Simulation summary

Crystal	Symmetry	System	experiment	Functional	Remark	Cell volume per atom [Å³ per atom]
HfMoInN	#164	-	-	PBEsol	-	15.4
Nb₂Cr₃Mo	#166	-0.5% (0001) biaxial strain	-	HSE06	-	14.3
Hg3Zn2Te5	I-4m2	-1.2% uniaxial strain along [001]	-	LDA	-	31.1
rock-salt ScN	Fm-3m	-	volume = 11.39 Å³/atom (diffraction)	LDA	-	10.9
Ta₂NbRu	#225	-	-	LDA	-	16.0
BaSrAuSb	F-43m	-	-	LDA	-	30.3
PbHg₂MgTe₄	#82	-	-	PBEsol	-	37.0
Ga₂At₃	#141	-	-	PET-MAD-S 1.6 (machine-learned potential)	-	37.7
silver gallium disulfide (AgGaS₂)	#156	-	AgGaS2 (I-42d): volume = 21.15 Å³/atom (diffraction)	HSE06	-	19.0
W4AlC	I422	-	-	MACE-MPA-0 (machine-learned potential)	-	13.6
CaCrMnP₂	#119	-3% (100) biaxial strain	-	r2SCAN	doubtful	15.8
distrontium stannate (Sr₂SnO₄)	#64	-	-	MACE-MPA-0+D3(BJ) (machine-learned potential)	-	15.0
ordered Sn₀.₄Si₀.₆	#44	-	-	PET-OMAD-S (machine-learned potential)	-	25.3
ordered Mg₀.₅Zn₀.₅I	#194	-	-	vdW-DF3-opt2	-	40.3
AlSBr	#156	-	-	rev-vdW-DF2	-	21.9
HfZrSn	#107	-	-	PBEsol	-	21.5
Be₄MgSe₄Te	#44	-	-	r2SCAN	-	19.9
cubic magnesium dioxide	-	-	-	LAK	-	9.4
Ba₂HgO₂Br₂	#12	+1.2% [001] uniaxial strain	-	r2SCAN+D4	-	26.4
GaBi₃SeTe₅	#6	-	-	rev-vdW-DF2	-	33.4
CdAt2	R-3m	at 1 GPa	-	optB88-vdW	-	38.8
BaAgBiSe₃	#11	-	-	r2SCAN	-	29.3
Ba2Sc2AsP	Imma	-	-	PBEsol	-	31.1
Be₃ZnS₂Se₂	#160	-4.5% (0001) biaxial strain	-	TM	-	15.7